DFT results

Ruddlesden–Popper K2La2Ti3O10 | r2SCAN+U+rVV10 | magnetic moment per atom: 0.00 μB/atom
Ti6WN8 [Fm-3m, No. 225] | r2SCAN | volume: 10.0 A^3/atom
Rb2Te3 [Immm] | LDA | volume: 36.5 A^3/atom [experiment: Rb2Te3 (Pnma): volume 40.83 Å³/atom (diffraction)]
PbZr3N2 [P-6m2, No. 187] | r2SCAN | volume: 16.0 A^3/atom